First-principles data

According to DFT-PBEsol, HCdOF in Pnma, No. 62 has a cell volume per atom of 11.9 Å3/atom.

When Sr2Sb (I4/mmm) is measured, the volume is 36.29 Å³/atom (diffraction). At the DFT-PBEsol level, Sr2Sb in I4/mmm, No. 139 shows a cell volume per atom of 36.1 Å3/atom.

In experiments on unstrained ZnSe (F-43m), the volume is 22.76 Å³/atom (diffraction). According to HSE03, ZnSe in Fm-3m (+3% biaxial strain in the (001) plane) has a cell volume per atom of 19.7 Å3/atom.

According to r²SCAN+rVV10, Ge2As2S5 in P-3m1, No. 164 has a cell volume per atom of 19.9 Å3/atom.

According to DFT (r2SCAN), InCaSrNaBr6 in R3, No. 146 has a cell volume per atom of 35.0 Å3/atom.

In the lab, Ag3AsO4 (P-43n) shows a volume of 14.31 Å³/atom (diffraction). According to MACE-MPA-0 (machine-learned potential), Ag3AsO4 in R3c, No. 161 has a cell volume per atom of 15.4 Å3/atom.

According to DFT (r2SCAN), Sc3Co2Zn in P4/mmm (remark: doubtful) has a cell volume per atom of 16.6 Å3/atom.

According to DFT (LDA), V4As2CN in P-3m1, No. 164 has a cell volume per atom of 11.2 Å3/atom.

According to PET-OMAD-S (machine-learned potential), D03 YMg3 has a cell volume per atom of 23.8 Å3/atom.

At the DFT (LDA) level, Al2CS in P-4m2, No. 115 (at 4.5 GPa) shows a cell volume per atom of 14.3 Å3/atom.

At the PET-OMAD-S (machine-learned potential) level, ZrHfO4 in Cmmm, No. 65 shows a cell volume per atom of 12.5 Å3/atom.

At the DFT-PBEsol level, Rh2Y2Mg in Immm, No. 71 shows a cell volume per atom of 20.3 Å3/atom.

At the DFT-PBEsol level, Ca2AuZn2 in Immm shows a cell volume per atom of 21.8 Å3/atom.

According to DFT-PBEsol, Al2GaScN4 in R3m, No. 160 (+2.25% biaxial strain in the (0001) plane) has a cell volume per atom of 12.0 Å3/atom.

In the lab, unstrained CdSe (P63mc) shows a volume of 28.05 Å³/atom (diffraction). According to PBEsol+D3(BJ), wurtzite CdSe in P63mc, No. 186 (-0.5% biaxial strain in the (10-10) plane) has a cell volume per atom of 27.3 Å3/atom.

Measurements on unstrained NbSiAs (P4/nmm) find a volume of 16.04 Å³/atom (diffraction). At the MACE-MPA-0 (machine-learned potential) level, NbSiAs in P4/nmm, No. 129 (-1% biaxial strain in the (110) plane) shows a cell volume per atom of 16.2 Å3/atom.